PbSnO2 in P4mm | rev-vdW-DF2 | Hill-averaged shear modulus G$_{H}$ 19.90 GPa | E$_{VRH}$ 50.51 GPa | single-crystal elastic constant C11 82.65 GPa | single-crystal elastic constant C12 75.32 GPa | single-crystal elastic constant C13 16.98 GPa
InScN$_{2}$ in P4/mmm | SevenNet-0 (machine-learned potential) | Hill-averaged shear modulus G$_{H}$ 91.72 GPa | E$_{VRH}$ 236.1 GPa | single-crystal elastic constant C11 314.3 GPa | single-crystal elastic constant C12 94.55 GPa | single-crystal elastic constant C13 136.7 GPa | single-crystal elastic constant C33 299.0 GPa
SnZrSr$_{2}$O$_{6}$ in P4/m | rigid-ion Morse (force field) | Hill-averaged shear modulus G$_{H}$ 94.99 GPa | E$_{VRH}$ 236.8 GPa | single-crystal elastic constant C11 250.6 GPa | single-crystal elastic constant C12 98.24 GPa | single-crystal elastic constant C13 89.92 GPa | single-crystal elastic constant C33 356.0 GPa
TiSnS2Se2 in P3m1 | MACE-MPA-0+D3(BJ) (machine-learned potential) | Hill-averaged shear modulus G$_{H}$ 18.02 GPa | E$_{VRH}$ 45.69 GPa | single-crystal elastic constant C11 118.1 GPa | single-crystal elastic constant C12 37.08 GPa | single-crystal elastic constant C13 6.52 GPa | single-crystal elastic constant C33 30.92 GPa
CuAu-ordered Ga$_{2}$PAs in P-4m2 | PBEsol | Hill-averaged shear modulus G$_{H}$ 45.91 GPa | E$_{VRH}$ 115.3 GPa | single-crystal elastic constant C11 148.2 GPa | single-crystal elastic constant C12 30.49 GPa | single-crystal elastic constant C13 57.15 GPa | single-crystal elastic constant C33 121.3 GPa
alpha-Mg$_{3}$Sb$_{2}$ | r2SCAN+D3(BJ) | Hill-averaged shear modulus G$_{H}$ 21.35 GPa | E$_{VRH}$ 55.86 GPa | single-crystal elastic constant C11 85.37 GPa | single-crystal elastic constant C12 41.88 GPa | single-crystal elastic constant C13 23.19 GPa; vs expt.: shear modulus 15.7 GPa (resonant ultrasound spectroscopy), Young's modulus 41 GPa (approximate value)
SnGeSi$_{2}$O$_{8}$ in Pm | PBEsol | Hill-averaged shear modulus G$_{H}$ 142.2 GPa | E$_{VRH}$ 357.7 GPa
HgCd$_{3}$Se$_{2}$Te$_{2}$ in Pmm2 | Stillinger-Weber (force field) | Hill-averaged shear modulus G$_{H}$ 21.95 GPa | E$_{VRH}$ 57.00 GPa | Poisson's ratio (Voigt–Reuss–Hill average) 0.298 | longitudinal acoustic velocity (polycrystalline average) 3.450 km s⁻¹ | shear sound speed (polycrystalline) 1.849 km s⁻¹ | Debye temperature from elastic constants 196.3 K
ScInAl2O6 in R3 | MACE-MPA-0 (machine-learned potential) | Hill-averaged shear modulus G$_{H}$ 96.73 GPa | E$_{VRH}$ 243.9 GPa | single-crystal elastic constant C11 356.3 GPa | single-crystal elastic constant C12 151.9 GPa | single-crystal elastic constant C13 86.01 GPa | single-crystal elastic constant C33 228.2 GPa
orthorhombic NiLi$_{2}$O$_{2}$ | rev-vdW-DF2 | Hill-averaged shear modulus G$_{H}$ 49.84 GPa | E$_{VRH}$ 128.0 GPa | Poisson's ratio (Voigt–Reuss–Hill average) 0.284 | longitudinal acoustic velocity (polycrystalline average) 6.708 km s⁻¹ | shear sound speed (polycrystalline) 3.682 km s⁻¹
V2IrNiSi2 in R3m | PET-OMat-S (machine-learned potential) | Hill-averaged shear modulus G$_{H}$ 30.69 GPa | E$_{VRH}$ 86.51 GPa | single-crystal elastic constant C11 220.3 GPa | single-crystal elastic constant C12 113.9 GPa | single-crystal elastic constant C13 134.2 GPa | single-crystal elastic constant C33 235.8 GPa
rocksalt InN | PBEsol | Hill-averaged shear modulus G$_{H}$ 105.8 GPa | E$_{VRH}$ 265.9 GPa | single-crystal elastic constant C11 292.0 GPa | single-crystal elastic constant C12 126.6 GPa | single-crystal elastic constant C44 124.8 GPa | Poisson's ratio (Voigt–Reuss–Hill average) 0.256
Fe$_{2}$Te$_{3}$ in P-31c | PET-OMat-S (machine-learned potential) | Hill-averaged shear modulus G$_{H}$ 38.69 GPa | E$_{VRH}$ 98.78 GPa | single-crystal elastic constant C11 140.8 GPa | single-crystal elastic constant C12 60.58 GPa | single-crystal elastic constant C13 46.66 GPa | single-crystal elastic constant C33 92.95 GPa
Na$_{2}$Te in P6$_{3}$/mmc, P = 0.5 GPa | PBE | Hill-averaged shear modulus G$_{H}$ 7.50 GPa | E$_{VRH}$ 20.31 GPa | single-crystal elastic constant C11 39.81 GPa | single-crystal elastic constant C12 32.22 GPa | single-crystal elastic constant C13 12.29 GPa
face-centered cubic Au | EAM (force field) | Hill-averaged shear modulus G$_{H}$ 27.54 GPa | E$_{VRH}$ 78.33 GPa | single-crystal elastic constant C11 186.6 GPa | single-crystal elastic constant C12 157.5 GPa | single-crystal elastic constant C44 42.22 GPa | Poisson's ratio (Voigt–Reuss–Hill average) 0.422; vs expt.: shear modulus 28 GPa (fcc, 293 K), Young's modulus 78 GPa (fcc), C11 186 GPa (single crystal, 298 K, adiabatic), C12 162.98 GPa (single crystal, 296.5 K), C44 42 GPa (fcc, 298 K), Poisson's ratio 0.4 (298 K)
HfGeSi$_{4}$N$_{8}$ in Pm | GFN1-xTB (tight binding) | Hill-averaged shear modulus G$_{H}$ 41.16 GPa | E$_{VRH}$ 111.3 GPa | Poisson's ratio (Voigt–Reuss–Hill average) 0.351 | longitudinal acoustic velocity (polycrystalline average) 6.230 km s⁻¹ | shear sound speed (polycrystalline) 2.981 km s⁻¹
IrPdSi2 in Pmm2 | PET-OMat-S (machine-learned potential) | Hill-averaged shear modulus G$_{H}$ 66.34 GPa | E$_{VRH}$ 177.6 GPa | Poisson's ratio (Voigt–Reuss–Hill average) 0.339 | longitudinal acoustic velocity (polycrystalline average) 5.102 km s⁻¹ | shear sound speed (polycrystalline) 2.519 km s⁻¹ | Debye temperature from elastic constants 348.6 K
Mo$_{2}$WTa$_{2}$C$_{5}$ in P3m1 | PET-OMAD-S (machine-learned potential) | Hill-averaged shear modulus G$_{H}$ 186.0 GPa | E$_{VRH}$ 465.2 GPa | single-crystal elastic constant C11 529.0 GPa | single-crystal elastic constant C12 171.3 GPa | single-crystal elastic constant C13 178.8 GPa | single-crystal elastic constant C33 702.4 GPa
Co$_{3}$Nb in Pm-3m, in the NbZn$_{3}$ lattice | MACE-MPA-0 (machine-learned potential) | Hill-averaged shear modulus G$_{H}$ 36.13 GPa | E$_{VRH}$ 85.37 GPa | single-crystal elastic constant C11 74.89 GPa | single-crystal elastic constant C12 29.54 GPa | single-crystal elastic constant C44 49.38 GPa | Poisson's ratio (Voigt–Reuss–Hill average) 0.181
PtCoGeSi in Pmm2 | PET-OMat-S (machine-learned potential) | Hill-averaged shear modulus G$_{H}$ 55.35 GPa | E$_{VRH}$ 150.1 GPa | Poisson's ratio (Voigt–Reuss–Hill average) 0.356 | longitudinal acoustic velocity (polycrystalline average) 4.831 km s⁻¹ | shear sound speed (polycrystalline) 2.285 km s⁻¹ | Debye temperature from elastic constants 318.4 K
NiPt$_{2}$Fe in P2/m | EAM (force field) | Hill-averaged shear modulus G$_{H}$ 54.93 GPa | E$_{VRH}$ 151.5 GPa | Poisson's ratio (Voigt–Reuss–Hill average) 0.379 | longitudinal acoustic velocity (polycrystalline average) 4.124 km s⁻¹ | shear sound speed (polycrystalline) 1.821 km s⁻¹ | Debye temperature from elastic constants 262.6 K
Sr in C2/m | PBEsol (remark: doubtful: differences from other cells or methods may come from unequal k-meshes, smearings or other settings) | Hill-averaged shear modulus G$_{H}$ 6.93 GPa | E$_{VRH}$ 17.56 GPa; vs expt.: Sr (Fm-3m): Young's modulus 15.7 GPa; Sr (α (fcc), Fm-3m): shear modulus 6.2 GPa
AlScAg$_{2}$O$_{4}$ in P-3m1 | SevenNet-0 (machine-learned potential) | Hill-averaged shear modulus G$_{H}$ 39.52 GPa | E$_{VRH}$ 107.6 GPa | single-crystal elastic constant C11 193.6 GPa | single-crystal elastic constant C12 77.20 GPa | single-crystal elastic constant C13 75.63 GPa | single-crystal elastic constant C33 360.8 GPa
LuLi$_{2}$Cl$_{5}$ in I4/m | SevenNet-l3i5 (machine-learned potential) | Hill-averaged shear modulus G$_{H}$ 9.80 GPa | E$_{VRH}$ 25.24 GPa | single-crystal elastic constant C11 41.41 GPa | single-crystal elastic constant C12 -0.03 GPa | single-crystal elastic constant C13 9.90 GPa | single-crystal elastic constant C33 63.26 GPa
In3PAsSb in P3m1 | PBE (remark: doubtful: the k-mesh, or the interpolation on it, may be too coarse) | Hill-averaged shear modulus G$_{H}$ 18.83 GPa | E$_{VRH}$ 49.70 GPa | single-crystal elastic constant C11 71.25 GPa | single-crystal elastic constant C12 40.01 GPa | Poisson's ratio (Voigt–Reuss–Hill average) 0.319 | theoretical Vickers hardness (H$_{v}$, empirical model) 2.844 GPa
Zr2AlBiTe2 in P-4m2, #115 | MACE-MPA-0 (machine-learned potential) | Hill-averaged shear modulus G$_{H}$ 50.05 GPa | E$_{VRH}$ 124.0 GPa | single-crystal elastic constant C11 123.8 GPa | single-crystal elastic constant C12 69.93 GPa | single-crystal elastic constant C13 46.77 GPa | single-crystal elastic constant C33 139.4 GPa
Pd2Cu2InGa in P-6m2 | MACE-MPA-0 (machine-learned potential) | Hill-averaged shear modulus G$_{H}$ 34.42 GPa | E$_{VRH}$ 94.60 GPa | single-crystal elastic constant C11 195.0 GPa | single-crystal elastic constant C12 124.2 GPa | single-crystal elastic constant C13 64.50 GPa | single-crystal elastic constant C33 234.5 GPa
WO3 in Pm-3m | r2SCAN | Hill-averaged shear modulus G$_{H}$ 136.4 GPa | E$_{VRH}$ 347.8 GPa | energy difference ΔE with respect to the P6/mmm phase -0.84 meV per atom | Poisson's ratio (Voigt–Reuss–Hill average) 0.275 | longitudinal acoustic velocity (polycrystalline average) 7.914 km s⁻¹ | shear sound speed (polycrystalline) 4.407 km s⁻¹
CuOsYLu in F-43m | PET-MAD-S 1.6 (machine-learned potential) | Hill-averaged shear modulus G$_{H}$ 37.41 GPa | E$_{VRH}$ 100.3 GPa | single-crystal elastic constant C11 145.6 GPa | single-crystal elastic constant C12 84.50 GPa | single-crystal elastic constant C44 42.82 GPa | Poisson's ratio (Voigt–Reuss–Hill average) 0.341
AuRb in Pm-3m | PBE | Hill-averaged shear modulus G$_{H}$ 7.47 GPa | E$_{VRH}$ 18.04 GPa | single-crystal elastic constant C11 16.76 GPa | single-crystal elastic constant C12 7.04 GPa | single-crystal elastic constant C44 9.97 GPa
Ru$_{2}$TaTi in P4/mmm | PET-OMat-S (machine-learned potential) | Hill-averaged shear modulus G$_{H}$ 73.66 GPa | E$_{VRH}$ 199.3 GPa | single-crystal elastic constant C11 327.1 GPa | single-crystal elastic constant C12 153.8 GPa | single-crystal elastic constant C13 194.4 GPa | single-crystal elastic constant C33 288.6 GPa
Al$_{5}$PtW$_{2}$ in P4/mmm | PET-OMat-S (machine-learned potential) | Hill-averaged shear modulus G$_{H}$ 77.80 GPa | E$_{VRH}$ 199.9 GPa | single-crystal elastic constant C11 238.4 GPa | single-crystal elastic constant C12 147.7 GPa | single-crystal elastic constant C13 82.22 GPa | single-crystal elastic constant C33 293.5 GPa